crystal & symmetry & case & functional & remark & result & observed \\
\hline
MgCoSn$_{2}$O$_{6}$ & R3 & - & HSE06 & - & largest local spin magnetic moment μ$_{spin}$ 2.692 Bohr magnetons & - \\
nickel molybdate & Cmcm & moments alternating up-down-up-down & N12 & - & largest local spin magnetic moment μ$_{spin}$ 1.460 Bohr magnetons; energy relative to the FM-initialized state -21.79 meV per Ni atom & NiMoO4 (C2/m): ordered moment 1.62 μB (for Ni, 1.5 K, neutron powder diffraction) \\
ferrous chloride & - & two-dimensional (2D) nanosheet & r2SCAN & doubtful: this method may have relaxed the cell to another structure than the given one & largest local spin magnetic moment μ$_{spin}$ 3.600 Bohr magnetons & - \\
Lu2CoCuO6 & R-3 & - & v2-sregTM & - & largest local spin magnetic moment μ$_{spin}$ 0.787 Bohr magnetons & - \\
Na$_{2}$InNiF$_{8}$ & P2/m & at the lattice parameters of Ag$_{2}$InNiF$_{8}$ & r²SCAN+rVV10 & - & largest local spin magnetic moment μ$_{spin}$ 0.923 Bohr magnetons & - \\
CoNi$_{5}$Cu$_{4}$ & P4/mmm & uniaxial strain ε = -1.6% along [100] & r2SCAN & - & largest local spin magnetic moment μ$_{spin}$ 1.944 Bohr magnetons & - \\
Ba2UMnS6 & Fm-3m & +1.5% uniaxial strain along [110], other dimensions held & r2SCAN & - & largest local spin magnetic moment μ$_{spin}$ 4.189 Bohr magnetons; E$_{strained}$ − E$_{unstrained}$ 1.598 meV per atom; axial stress under uniaxial loading (tensile positive) 1.413 GPa & - \\
Ru$_{2}$Ir$_{9}$Co & P4/mmm & - & MS1 & doubtful & largest local spin magnetic moment μ$_{spin}$ 1.774 Bohr magnetons & - \\
MnTiF6 & Fm-3m & - & DD-r²SCANH & - & largest local spin magnetic moment μ$_{spin}$ 4.682 Bohr magnetons & - \\
nickel metaborate & C2/c & parallel (FM) spin order & PBEsol+U & - & largest local spin magnetic moment μ$_{spin}$ 1.758 Bohr magnetons & - \\
CuAlF$_{5}$ & Immm & - & r2SCAN & - & largest local spin magnetic moment μ$_{spin}$ 0.824 Bohr magnetons; median optical excitation energy 14.74 eV & - \\
RhAgP$_{2}$O$_{8}$ & C2/m & +3% biaxial strain parallel to (001), zero out-of-plane strain & HSE06 & - & largest local spin magnetic moment μ$_{spin}$ 0.637 Bohr magnetons & - \\
C$_{14}$H$_{24}$N$_{2}$NiO$_{15}$P$_{4}$ & C2/c & +2% biaxial strain parallel to (001) & LDA & - & largest local spin magnetic moment μ$_{spin}$ 1.533 Bohr magnetons & - \\
SrCuO$_{2}$ & Cmcm & uniaxial strain ε = -2% along [010] & HISS & - & largest local spin magnetic moment μ$_{spin}$ 0.763 Bohr magnetons; E$_{strained}$ − E$_{unstrained}$ 2.453 meV per atom; axial stress under uniaxial loading (tensile positive) -2.879 GPa & - \\
Pr$_{2}$Zr$_{2}$O$_{5}$S$_{2}$ & I4/mmm & - & r2SCAN & doubtful: the cell isn't fully relaxed & largest local spin magnetic moment μ$_{spin}$ 1.857 Bohr magnetons & - \\
Fe$_{4}$P$_{5}$O$_{13}$ & P$\bar{1}$ & - & r2SCAN & not the ground state & largest local spin magnetic moment μ$_{spin}$ 4.000 Bohr magnetons & - \\
sodium chromium disulfide & P$\bar{3}$m1 & at the lattice parameters of NaCrSe$_{2}$ & LDA & - & largest local spin magnetic moment μ$_{spin}$ 2.748 Bohr magnetons; magnetocrystalline anisotropy energy (positive for an easy axis) 0.016 meV per atom; K$_{MCA}$ (> 0 for an easy axis) 0.128 MJ/m³; orbital moment of the most magnetic element -0.032 Bohr magnetons & unstrained NaCrS2 (O3-type layered, rhombohedral, R-3m): ordered moment 3 μB (for Cr, quoted experimental value) \\
Li2InNiF8 & Cmmm & - & HSE06 & - & largest local spin magnetic moment μ$_{spin}$ 0.904 Bohr magnetons & - \\
SrFeSb2O6 & R3 & on the lattice of CaFeSb2O6 & HSE12s & - & largest local spin magnetic moment μ$_{spin}$ 3.707 Bohr magnetons & - \\
Mg$_{2}$MnSe$_{3}$ & Imm2 & parallel (FM) spin order & TM & - & largest local spin magnetic moment μ$_{spin}$ 4.305 Bohr magnetons & - \\
BaCo$_{2}$H$_{6}$ & P6/mmm & - & PBEsol+SOC & - & largest local spin magnetic moment μ$_{spin}$ 1.106 Bohr magnetons; maximum absolute site-resolved orbital moment m$_{orb}$ 0.081 Bohr magnetons & - \\
Rh$_{4}$CoSi$_{2}$ & R$\bar{3}$m & spiral magnetic structure, 120° turn angle & PBEsol & - & largest local spin magnetic moment μ$_{spin}$ 1.695 Bohr magnetons; electronic DOS in a window of about ±0.4 eV centered on the Fermi energy 0.852 states/eV per atom & - \\
ReTe$_{2}$Cl$_{12}$ & P$\bar{1}$ & uniaxial strain ε = +2.4% along [001] & r²SCAN+rVV10 & - & largest local spin magnetic moment μ$_{spin}$ 2.396 Bohr magnetons; E$_{strained}$ − E$_{unstrained}$ 0.730 meV per atom; axial stress under uniaxial loading (tensile positive) 0.475 GPa & - \\
H$_{4}$MnO$_{2}$Cl$_{2}$ & C2/m & - & HSE06 & not the ground state & largest local spin magnetic moment μ$_{spin}$ 4.592 Bohr magnetons & - \\
ordered VTiS$_{2.5}$Se$_{1.5}$ & Pm & at the lattice parameters of V$_{2}$Sn$_{2}$S$_{5}$Se$_{3}$ & HSE06+D3(BJ) & - & largest local spin magnetic moment μ$_{spin}$ 1.686 Bohr magnetons & - \\
americium oxychloride & P4/nmm & uniaxial ε_[110] = +2.25%, ε$_{⊥}$ = 0 & AM05+U & - & largest local spin magnetic moment μ$_{spin}$ 6.115 Bohr magnetons & - \\
MnAs$_{2}$O$_{6}$ & P$\bar{3}$1m & - & LDA & - & largest local spin magnetic moment μ$_{spin}$ 4.540 Bohr magnetons & - \\
CdCrRh$_{4}$Ga$_{2}$ & P4/mmm & - & r²SCAN+rVV10 & - & largest local spin magnetic moment μ$_{spin}$ 2.842 Bohr magnetons & - \\
copper aluminate spinel & - & uniaxial strain ε = -0.5% along [001] & HSE06 & - & largest local spin magnetic moment μ$_{spin}$ 0.818 Bohr magnetons & - \\
TiTaO$_{4}$ & C2/m & - & r2SCAN & - & largest local spin magnetic moment μ$_{spin}$ 0.785 Bohr magnetons & - \\
BaVSe$_{2}$H & P4/mmm & - & LAK & not the ground state & largest local spin magnetic moment μ$_{spin}$ 1.950 Bohr magnetons & - \\
RbCrSe$_{2}$ & R$\bar{3}$m & spiral magnetic structure, 90° turn angle & HSE06 & - & largest local spin magnetic moment μ$_{spin}$ 3.101 Bohr magnetons & - \\